Simulation summary

Crystal, Space group, System, Method, Volume [Å³ per atom], experiment
BaTb2O4, P21/m, no spin, r2SCAN meta-GGA, 15.9, -
BaHgO₂, No. 193, -, r2SCAN+rVV10, 20.6, BaHgO2 (P6322): volume = 20.59 Å³/atom (diffraction)
NaBa₂(O₂)₃, No. 136, -, r2SCAN meta-GGA, 17.0, -
Ti3W2NiCu3, Cmcm, -, r2SCAN meta-GGA, 13.9, -
Rb₆BaCa₄Zr₃O₁₄, No. 12, -, r2SCAN meta-GGA, 16.2, -
Na₃CuNb₂Sb₂O₁₂, No. 148, -, r2SCAN meta-GGA, 12.5, -
RhPdCu₃Be₅, No. 160, -, HSE06+D3, 9.7, -
V₇SiO₂₀, No. 1, NM calculation, r2SCAN+U, 13.7, -
ZnPt₃O₇, No. 148, -, r2SCAN meta-GGA, 12.0, -
Ca₈Pt, No. 225, -, r2SCAN meta-GGA, 39.5, -
GdBi₁₈Sb₅Se₃₆, No. 6, -, r2SCAN+rVV10, 29.2, -
LiCu, No. 129, -, r2SCAN+rVV10, 13.5, -
OsIr₃Al₅, No. 107, -, r2SCAN meta-GGA, 13.6, -
Cr₃Os₂Ag₂, No. 139, -, r2SCAN meta-GGA, 15.0, -
Ba₃BeO₄, No. 167, -, r2SCAN+rVV10, 17.3, -
Al₅As₃S₃, No. 24, -, r2SCAN+rVV10, 22.3, -
Au2SnWO6, C2, -, r2SCAN meta-GGA, 16.0, -
K₂CdO₂, No. 60, -, r2SCAN+rVV10, 18.7, volume = 19.20 Å³/atom (diffraction)
HgVO3, Pnma, -, r2SCAN+U, 11.1, -
La₂Ir₂O₇, No. 227, -, r2SCAN meta-GGA, 13.1, -
Na₂Ca₃Co₈Ge₈, No. 139, -, r2SCAN+rVV10, 16.2, -
Ni8Zn3Ga3Sn10, R3m, -, r2SCAN meta-GGA, 17.8, -
Sr2BiGaO6, P21/c, -, HSE06 hybrid DFT, 12.9, -
AgOsO₃, No. 216, -, r2SCAN meta-GGA, 13.2, -
LaRhO3, Pnma, -, DFT (PBEsol), 12.3, "volume = 12.43 Å³/atom (294 K, diffraction)"
TiNb₃SiS₄, No. 140, -, r2SCAN meta-GGA, 30.8, -
Na₃AsO₃S, No. 161, -, r2SCAN+rVV10, 15.4, -
GeAs, No. 88, -, r2SCAN meta-GGA, 25.2, -
TiNi₆Pt₄ZnAl₈, No. 99, -, r2SCAN meta-GGA, 12.9, -
Pt₃GaGe₅, No. 156, -, r2SCAN meta-GGA, 17.9, -
LiCr₄N₅, No. 12, -, r2SCAN meta-GGA, 8.6, -
BiB₃S₆, No. 176, -, r2SCAN meta-GGA, 24.4, -